How well do first-principles methods describe Tl3PbCl5 (P41)?

Volume: calculated: r2SCAN+rVV10 28.53 Å³/atom | expt.: 29.56 Å³/atom (diffraction)